Simulation summary

GeSiO4 (Cmmm), (3 3 1) facet; r²SCAN; surface energy: 1.5 J/m²
Cs7MgPd4I24 (cesium magnesium palladium iodide) (Cm); r²SCAN; shear modulus: 5 GPa; Young's modulus: 13 GPa
ScPdSi (scandium palladium silicide) (Pnma); r²SCAN+rVV10; formation energy: -1.0 eV per atom
holmium orthovanadate (HoVO4) (I41/a); r²SCAN; energy of a vacancy of O in a face: 4.32 eV
Zn4TeSe3 (I-42m), (0 0 1) facet; r²SCAN+rVV10; surface energy: 0.7 J/m²
lithium titanyl arsenate (LiTiO(AsO4)) (Pnma); r²SCAN+rVV10; density: 3.82 g/cm³; energy above competing phases: -4 meV/atom; cohesive energy: 5.36 eV/atom
ZrRuSi (zirconium ruthenium silicide) (P-62m); PBEsol; bulk modulus: 207 GPa
rubidium metatitanate (Rb2TiO3) (Cmce); r²SCAN+rVV10; bulk modulus: 38 GPa
PtGeS (Pca21), start: r²SCAN; G₀W₀@r²SCAN; excess of the least direct gap over the band gap by G0W0 from r2SCAN: 0.59 eV
Nb-Cr-Ga compound Nb18CrGa11 (C2); PBEsol; formation energy: -0.3 eV per atom
CsHg2Pb4 (Cmmm); r²SCAN+rVV10; bulk modulus: 27 GPa
Na2ZnSnS4 (I-4); QSGW with the vertex; band gap by QSGW with the vertex: 3.93 eV; least direct gap by QSGW with the vertex: 3.93 eV [measured: band gap = 3.1 eV (tetragonal)]
KAgBiCl5 (potassium silver bismuth chloride) (P-1), no spin; HSEsol; volume: 31 Å³ per atom
Ru-Rh compound RuRh3 (Pm-3m); r²SCAN; density: 12.46 g/cm³; energy above competing phases: 44 meV/atom; cohesive energy: 5.62 eV/atom; states at Fermi level: 1.14 per eV per atom
wolframite-type scandium niobate; G0W0 with the Bethe-Salpeter equation (from r²SCAN); theoretical optical gap by G0W0 and the Bethe-Salpeter equation: 4.79 eV; energy of the lowest direct exciton by G0W0 and the Bethe-Salpeter equation: 4.81 eV; theoretical binding energy of the exciton that the optical gap counts: 0.78 eV [measured: band gap = 4.8 eV (monoclinic wolframite-type, powder, UV-vis diffuse reflectance)]
Ba3SbP (P21/c); r²SCAN+rVV10; bulk modulus: 28 GPa